First-principles data

* GeC (space group P3m1), biaxially strained by -1.5% in the (0001) plane: GFN1-xTB (tight binding) (remark: without LO-TO splitting) ω_max(Γ) 689 1/cm
* KTaO3 (space group Pm-3m), biaxially strained by -3.6% in the (001) plane: LDA (remark: without LO-TO splitting) ω_max(Γ) 732 1/cm; vs measured: unstrained KTaO3 (Pm-3m): highest zone-centre phonon 546 cm⁻¹ (single crystal, 300 K, hyper-Raman scattering)
* MgPb2SSe2 (space group P-3m1): GGA-PBE Debye temperature from elastic wave velocities 227.4 K
* V6Mn2Co4C (space group Fd-3m): GGA-PBE heat of formation -0.17 eV per atom
* Co4NiSi10 (space group R-3m), +2.4% biaxial strain in the (10-10) plane, other dimensions held: GGA-PBEsol mean density of states in a window of roughly ±0.4 eV centred on E_F 0.294 states/eV per atom
* OsNBr (space group P-6m2): LDA mean density of states in a window of roughly ±0.2 eV centred on E_F 0.747 states/eV per atom
* Pb2HfZrO6 (space group P4/mmm): LDA (remark: doubtful) directional harmonic mean hole mass ⟨1/m_h*⟩⁻¹ 1.624 mₑ
* MgCd4Se2Te3 (space group I-4m2), [110] axis strained uniaxially by -1.5%: LDA average volume per atom 30.6 Å³/atom
* AcN (space group P63mc), +1.5% biaxial strain in the (0001) plane, other dimensions held: r²SCAN lowest zone-center optical phonon frequency (negative if imaginary) 68.94 1/cm
* W2MoN3 (space group Imm2): SevenNet-0 (machine-learned potential) heat of formation -0.29 eV per atom
* ScInAlN3 (space group C2/m), -3.6% biaxial strain in the (100) plane, other dimensions held: LDA (remark: doubtful) directional harmonic mean hole mass ⟨1/m_h*⟩⁻¹ 0.445 mₑ, strain energy 50.28 meV atom⁻¹
* AgAlTi2O6 (space group P4/mmm): GGA-PBE heat of formation -1.93 eV per atom
* BaSrTi2O6 (space group P4/mmm): GGA-PBEsol computed lowest direct band-gap energy E_dir 2.045 eV; vs measured: BaSrTi2O6 (alloy, Pm-3m): smallest direct gap 3.96 eV (film, optical transmittance)
* Ga10P8SbAs (space group Pm): GGA-PBE lattice constant a 6.853 Å, lattice constant b 3.961 Å, unit-cell edge length c 16.34 Å, D_calc 4.318 g/cc, mean nearest-neighbour (NN) spacing 2.396 Å, lattice angle β of the conventional cell 98.00 degrees
* ZrPbSi2O8 (space group Imm2), under 5 GPa: GGA-PBEsol average volume per atom 10.3 Å³/atom
* BaCaZr2O6 (space group I-42m): GGA-PBE heat of formation -3.25 eV per atom
* HfTa4C2N3 (space group R3m), under 8 GPa: SCAN average volume per atom 10.7 Å³/atom
* Hg2AsI (space group R3m), biaxially strained by +1.6% in the (0001) plane: GGA-PBEsol computed electronic band gap 0.00 eV
* TaWS4, 2D sheet: r²SCAN vacuum work function 6.00 eV
* Cu3GaN (space group Pm-3m): r²SCAN mean density of states in a window of roughly ±0.2 eV centred on E_F 0.363 states/eV per atom
* GeSi2N4 (space group Pm), [100] axis strained uniaxially by +1.6%: LDA computed lowest direct band-gap energy E_dir 4.005 eV
* Hf3Zr3N4O6 (space group Cm): r²SCAN m_e* 1.16 mₑ
* WMoO6 (space group P4/mmm), under 7.5 GPa: GGA-PBEsol average volume per atom 13.3 Å³/atom
* Cd2Cu2S3Se (space group Cm): GGA-PBEsol mean distance d_avg of the 4 nearest atoms from the Cu site 2.313 Å